First-principles data

With AM05, we obtain for Cd2SSe2Sn [P-3m1] a calculated band gap of 0.00 eV.
With DFT-LDA, we obtain for Si2HCl5 [P21/c] (at 1.5 GPa) a calculated band gap of 4.42 eV.
Calculations on 1T-ZrTe2 [P-3m1] (+1.6% uniaxial strain along [1-100], other dimensions held) with MN15-L yield a density of states within about 0.2 eV of the Fermi level of 0.237 states/eV per atom and a mean Fermi velocity of 3.840 10⁵ m/s.
With DFT (PBEsol), we obtain for Cd5S4Se [I4/m] (+2% uniaxial strain parallel to [001]) a reflectance at 589 nm of 32.61 %, a refractive index at 589 nm of 3.649, an extinction coefficient at 589 nm of 0.213, a refractive index at 193 nm of 1.452 and an extinction coefficient at 193 nm of 2.007.
Calculations on AgNi2AlTe4 [I-42m] (on the lattice of AgZn2AlTe4) with r2SCAN+rVV10 yield a calculated band gap of 0.00 eV.
Calculations on CaCs2Mn2Te4 [C2/m] with DFT (PBEsol) yield a volume of 34.6 Å³ per atom.
Experimentally, ScSi2 (P6/mmm) has a volume of 15.02 Å³/atom (diffraction). Calculations on ScSi2 [Cmcm] with MACE-MPA-0 (machine-learned potential) yield a volume of 16.5 Å³ per atom.
With r2SCAN meta-GGA, we obtain for Hf7O16Zn2 [R-3] (remark: doubtful) a hole mass (harmonic mean over directions) of 4.897 m_e.
Calculations on TaSn2S6 [R-3] (+1.5% shear strain between [11-20] and [0001]) with rVV10 yield a density of states within about 0.2 eV of the Fermi level of 0.256 states/eV per atom, an energy relative to the unstrained cell of 0.151 meV/atom and a shear stress of 0.135 GPa.
With r2SCAN+rVV10, we obtain for F6NiTa [Fm-3m] a formation energy of -2.82 eV per atom.
Calculations on Cu2GeSn3Te6 [C2/m] with DFT (PBEsol) yield a volume of 25.5 Å³ per atom.
Calculations on Cd3PbS2Se2 [P1] (ordered Cm structure with 54% unlike-atom pairs) with DD-r2SCANH yield a calculated band gap of 2.11 eV.
Calculations on Ag2BiIn5Ni2 [P3m1] (ε_biax = -3% in the (0001) plane) with DFT (PBEsol) yield a volume of 20.3 Å³ per atom.
When AgGaS2 (I-42d) is measured, the formation enthalpy is -302.8 kJ/mol (298 K, EMF). Calculations on chalcopyrite AgGaS2 [I-42d] with vdW-DF3-opt2 yield a formation energy of -0.58 eV per atom.
Calculations on Nb3P4Ta [P21/m] (pressurized to 3 GPa) with PET-OMat-S (machine-learned potential) yield a volume of 16.4 Å³ per atom.
With DFT (PBEsol), we obtain for Al4NbNi2Pt [R3m] a calculated band gap of 0.00 eV.